DFT results

chalcopyrite magnesium silicon phosphide, uniaxially strained by +1% along [110]; GGA-PBEsol; lowest optical phonon at the zone centre (negative if imaginary): 115.5 cm⁻¹
IrPt2Al2 in P-3m1, P = 5 GPa; r²SCAN (remark: without LO-TO splitting); top optical phonon: 375 cm⁻¹
Nb2VAu in Ama2; HSE; net moment: 0.36 μB per atom
Zr3Ru3Ir3AlIn2 in Imm2; HSE; energy of mixing from ZrRuIrAl and ZrRuIrIn in the F-43m structure: 2.635 meV/atom
MgZnSSe in R3m; GGA-PBEsol (remark: without LO-TO splitting); top optical phonon: 346 cm⁻¹
CoIr3Sb4Te4 in R3, +1.2% biaxial strain in the (0001) plane; HSE; calculated band gap: 1.14 eV
Mo4Ni3 in P6/mmm; GGA-PBEsol; lowest optical phonon at the zone centre (negative if imaginary): 75.62 cm⁻¹
MgCd4Se2Te3 in I-4m2; SevenNet-0 (machine-learned potential); elastic constant C44: 15.54 GPa; Poisson's ratio (Hill average): 0.365; longitudinal speed of sound in a polycrystal: 3.162 km/s; transverse speed of sound in a polycrystal: 1.456 km/s; elastic Debye temperature: 152.2 K
GaAlP2 in P-4m2; r²SCAN; volume: 20.4 Å³ per atom
γ-gallium selenide, uniaxially strained by -0.8% along [11-20]; HSE06+D3; volume: 24.9 Å³ per atom [experiment: unstrained GaSe (P63/mmc): volume 24.24 Å³/atom (diffraction)]
Nb5TaSn2 in P-4m2; PET-OMAD-S (machine-learned potential); volume: 18.2 Å³ per atom
LaNiO2 in P4/mmm, (001) in-plane biaxial strain of -2.4%; HSEsol (remark: doubtful; without LO-TO splitting); top optical phonon: 651 cm⁻¹
Gd2Ru3Pt in R-3m; HSE; net moment: 2.26 μB per atom
Te4Sb3AsCl4 in Cm, (001) in-plane biaxial strain of -3%; rVV10 (remark: without LO-TO splitting); top optical phonon: 202 cm⁻¹
MgLaAuP2 in P3m1; PET-OMAD-S (machine-learned potential); shear modulus (Hill average): 36.21 GPa; Young's modulus (Hill average): 94.57 GPa; elastic constant C11: 141.4 GPa; elastic constant C12: 54.64 GPa; elastic constant C13: 53.49 GPa; elastic constant C33: 125.4 GPa
PbCdSn2Se4 in C2/m, -1.5% biaxial strain in the (010) plane; r²SCAN (remark: without LO-TO splitting); top optical phonon: 158 cm⁻¹